Simulation summary

crystal, symmetry, system, measured, method, remark, result
Co2NiCu3, P3m1, -, -, LDA, -, magnetic moment 0.58 Bohr magnetons per atom
Lu4Te3S4, C2/m, -, -, r²SCAN, -, calculated Eg (direct) 1.609 eV
FeCu3C6N6, P-31m, -1% biaxial strain in the (11-20) plane, -, HSE, -, maximum site-projected spin moment 0.945 μ_B
FeHf2Ga2, P4/mbm, -, -, rSCAN, -, magnetic moment 0.33 Bohr magnetons per atom
TaW3, Immm, -1.5% biaxial strain in the (100) plane, -, PET-OMAD-S (machine-learned potential), -, strain energy per atom 9.016 meV atom⁻¹; average in-plane stress (σxx + σyy)/2 (tensile > 0) -6.112 GPa
Mo4Te5S3, Cm, +4.5% shear strain between [001] and [010], -, TM, -, calculated band gap 0.68 eV
Ta3Os, Pm-3n, -, -, OFR2, -, average volume per atom 16.8 Å³ per atom
In4AlP3As2, I-4m2, -, -, GGA-PBEsol, doubtful, static dielectric constant ε0 16.2
AgC2N3, Pnma, -1.2% biaxial strain in the (100) plane, unstrained AgC2N3 (Pnma): volume 14.53 Å³/atom (diffraction), GGA-PBEsol, -, average volume per atom 14.7 Å³ per atom
CsCuBr2, P4/nmm, -, -, HSE, -, calculated Eg (direct) 3.150 eV; harmonic average of the effective mass of holes over crystal directions 1.067 m_e
HfZrTiRuN4, P2/m, +1.5% biaxial strain in the (001) plane, -, GGA-PBEsol, -, calculated band gap 0.00 eV
Nb6MnTl, Pm-3, -, -, GGA-PBEsol, -, bulk modulus K 190 GPa
β-MoSi2, -, +3% uniaxial strain along [0001], unstrained MoSi2 (I4/mmm): volume 13.42 Å³/atom (diffraction), SevenNet-0 (machine-learned potential), -, average volume per atom 13.6 Å³ per atom
Mo3RuIrPt, Amm2, -2.4% uniaxial strain along [001], -, GGA-PBEsol, -, DOS near EF (about ±0.4 eV) 0.782 states/eV per atom; uniaxial stress (tension positive) -8.404 GPa
Na2CdGeO4, I-4, -, -, LDA, -, electron band mass 0.35 m_e
cubic Mn3Ga, Fm-3m, +3% biaxial strain in the (111) plane, -, PBEsol+DMFT, -, largest local d moment surviving at long times in the paramagnet 2.485 μ_B; instantaneous d-shell moment (maximum over sites) 2.951 μ_B